First-principles data

| Formula | Space group | Case | Theory | Remark | Result | observed |
|---|---|---|---|---|---|---|
| SnGeBi2Se5 | Cm | (010) surface, 11.6 Å film | optB86b-vdW | - | EA 3.89 eV | - |
| NiHfSi2 | No. 129 | Fe substitutional on Ni, 1 in 8 | GGA-PBEsol | - | near-Fermi-level density of states (DOS, window half-width ≈ 0.4 eV) 0.569 states/eV per atom | - |
| Sc4Ge2N | No. 139 | - | HSE | - | calculated bandgap energy 0.00 eV | - |
| Cd11AlFe2 | No. 8 | - | GGA-PBEsol | - | calculated bandgap energy 0.00 eV | - |
| Ti2HfSi2 | No. 127 | neutral Hf-on-Ti antisite defect, 30-atom cell | r2SCAN+SOC | - | near-Fermi-level density of states (DOS, window half-width ≈ 0.4 eV) 0.657 states/eV per atom | - |
| KCN | Pmmn | (001) surface, 10.5 Å film | r2SCAN+rVV10 | doubtful: it includes the strain energy of another functional's geometry | surface formation energy 0.36 J/m2 | - |
| Ge8S3Se4Te | No. 8 | - | HSE | - | calculated largest gap near E_F 0.365 eV; calculated E_gap (HOMO-LUMO) 0.365 eV | - |
| cubic ZrBaO3 | No. 221 | - | evGW@r2SCAN | - | calculated largest gap near E_F 5.345 eV; calculated E_gap (HOMO-LUMO) 5.345 eV | band gap 5.0 eV (perovskite, powder, optical spectroscopy) |
| Sn2AgTeSe3 | No. 166 | - | OFR2 | - | near-Fermi-level density of states (DOS, window half-width ≈ 0.4 eV) 0.425 states/eV per atom | - |
| FeIn2Se4 | I-42m | (101) surface, 10.3 Å film | r²SCAN | - | surface formation energy 0.47 J/m2 | - |
| NbTaLi2O6 | No. 25 | neutral O vacancy (next to 2 Li and 2 Nb), 40-atom cell | r2SCAN50 | - | calculated largest gap near E_F 3.313 eV; calculated E_gap (HOMO-LUMO) 2.166 eV; largest atomic spin magnetic moment 0.231 μ_B | - |
| RhLi2O2F | No. 164 | neutral Li vacancy, 54-atom cell | r²SCAN | - | average outward breathing displacement of the defect's nearest neighbours 0.111 Å; greatest distance moved by any host atom 0.155 Å | - |
| Pb4SrSe2S3 | No. 71 | - | DFT-LDA | doubtful: it includes the strain energy of another functional's geometry | formation energy referenced to the Immm phases of SrPb4Se5 and SrPb4S5 15.56 meV per atom | - |
| AgC2S2O6F6 | No. 2 | nanosheet, 1 layer | HSE03 | - | calculated bandgap energy 0.00 eV | - |
| RbNbI5Cl | P1 | - | GGA-PBEsol | - | ΔH_f -1.00 eV/atom | - |
| UCaBa2O6(010) surface | No. 14 | 12.2 Å film | HSEsol | - | calculated bandgap energy 3.46 eV | - |